Simulation summary

HSEsol run on orthorhombic BaO6PbSrTi (Pmm2), under biaxial strain of +2.4% in the (001) plane, other dimensions fixed finished: calculated band gap Eg = 2.3 eV
PBEsol+D3 run on monoclinic Br4MgZn (P2/m) (remark: doubtful) finished: hole conductivity effective mass (directional harmonic mean) = 0.776 m_0
PBE run on hexagonal BiFe3GaMn3 (P-6m2), -1% strain applied along the [0001] axis finished: cell volume per atom = 13 Å^3/atom
PBE+U run on orthorhombic Ca5Mn4O15Ti (Pmm2) finished: cell volume per atom = 11 Å^3/atom
PBE run on HfZrV2Si4 (Pmm2), on the lattice of HfZrTi2Si4 finished: density of states within about 0.2 eV of the Fermi energy = 0.536 states/eV per atom
PBEsol run on tetragonal barium aluminum tantalate (Ba2AlTaO6) (P4/mmm), under 12 GPa pressure finished: a-axis length = 3.924 Å, c = 7.767 Å, volumetric mass density = 8.034 g/cc, average nearest-neighbor distance ⟨dNN⟩ = 2.087 Å, mean distance d_avg of the 6 nearest atoms from the Al site = 1.953 Å
PBE run on InGa2Al3N6 (Cm), -1.2% biaxial strain in the (010) plane finished: cell volume per atom = 12 Å^3/atom
rev-vdW-DF2 run on hexagonal AlB2N3 (P-6m2) finished: a-axis length = 2.771 Å, c = 19.26 Å, volumetric mass density = 2.350 g/cc, average nearest-neighbor distance ⟨dNN⟩ = 1.600 Å
LDA run on orthorhombic BaGe2Zr (Pmn21), -1% strain applied along the [010] axis finished: a-axis length = 3.894 Å, b = 8.579 Å, c = 5.508 Å, volumetric mass density = 6.747 g/cc, average nearest-neighbor distance ⟨dNN⟩ = 2.766 Å, d_min(Ge–first shell) = 2.600 Å
HSE06@PBE run on orthorhombic MgO6PbZr2 (Pmm2) finished: calculated minimum vertical band gap = 4.528 eV
PBEsol run on Al4O5 (Cmcm) (remark: doubtful: it includes the strain energy of another functional's geometry) finished: formation energy from the elements = -2.5 eV atom⁻¹
PBEsol run on hexagonal indium(III) antimonide (InSb) (P63/mmc) finished: cell volume per atom = 28 Å^3/atom; vs experimental value: InSb (F-43m): volume = 34.12 Å³/atom (diffraction)
r²SCAN run on NaCaBr3 (Pm-3m) finished: volumetric mass density = 2.793 g/cc, average nearest-neighbor distance ⟨dNN⟩ = 3.057 Å, a-axis length = 5.646 Å, mean distance d_avg of the 12 nearest atoms from the Na site = 3.993 Å
PBE+U run on KMnVO4 (Pnma) finished: cell volume per atom = 15 Å^3/atom; vs experimental value: KMnVO4 (P21/c): volume = 14.10 Å³/atom (293 K, diffraction)
PBEsol run on cubic lanthanum dititanate (La2Ti2O7) (Fd-3m), in the La2Zr2O7 lattice finished: average nearest-neighbor distance ⟨dNN⟩ = 2.122 Å, mean distance d_avg of the 6 nearest atoms from the Ti site = 2.047 Å
PBE run on rhombohedral AgLiNbO6Ta (R3) finished: formation energy from the elements = -2.3 eV atom⁻¹
r²SCAN run on AlBMo MAB phase, under 10 GPa pressure finished: maximum first-shell Al–neighbour separation r_max = 2.275 Å, volumetric strain = -3.999 %
LDA run on 3R-molybdenum(IV) selenide finished: cell volume per atom = 19 Å^3/atom
PET-OMat-S (machine-learned potential) run on wurtzite aluminium nitride finished: cell volume per atom = 11 Å^3/atom; vs experimental value: volume = 10.43 Å³/atom (diffraction)
PBEsol run on rhombohedral Cl4Cs6O (R-3c), -1% strain applied along the [0001] axis finished: electron effective mass = 0.39 m_0
AM05 run on tetragonal MgO2Zn (P4/nmm) (remark: doubtful: it relaxed to a cell whose proportions differ from the given one's by over 8%) finished: cell volume per atom = 13 Å^3/atom
PBEsol run on orthorhombic HS2Ti (Cmcm) finished: density of states within about 0.2 eV of the Fermi energy = 0.385 states/eV per atom
PBEsol run on tetragonal C3Si (P-4m2), -2% (001) biaxial strain finished: softest optical mode frequency at q = 0 (negative if unstable) = 470.5 1/cm, average electronic part of the relative permittivity = 7.283
HSE06 run on rhombohedral InN2Sc (R-3m), under 2 GPa pressure finished: calculated minimum vertical band gap = 3.884 eV
PBEsol run on tetragonal O2Sc2Te (I4/mmm) (remark: doubtful: the gap is so narrow that the bands may be crossed or inverted) finished: calculated minimum vertical band gap = 1.688 eV
LDA run on tetragonal titanium oxydifluoride (TiOF2) (P4/mmm) (remark: doubtful) finished: electron effective mass = 1.28 m_0
WC run on orthorhombic FeNiPdPt (Pmmm), under biaxial strain of -3.6% in the (010) plane, other dimensions fixed finished: density of states within about 0.2 eV of the Fermi energy = 0.892 states/eV per atom, average vF = 3.197 10⁵ m/s, spin polarisation of the electronic states near the Fermi level = -51.24 %, maximum spin magnetic moment on a single atom = 3.116 μ_B
PBEsol run on tetragonal HgS4Zn3 (P-4m2), +1.2% (001) biaxial strain (remark: without LO-TO splitting) finished: highest optical phonon frequency at Γ = 313 1/cm
PBEsol run on high quartz (silicon dioxide), -2% (0001) biaxial strain finished: strain energy Es = 4.946 meV per atom, average in-plane stress (tensile positive) = -2.790 GPa
PET-OMat-S (machine-learned potential) run on tetragonal O4RuW (P-421m) finished: bulk elastic modulus = 235 GPa
r²SCAN run on trigonal C5SiSn2 (P3m1) finished: cell volume per atom = 12 Å^3/atom
rSCAN run on monoclinic N4NbO4Ta3 (Cm) finished: calculated band gap Eg = 2.4 eV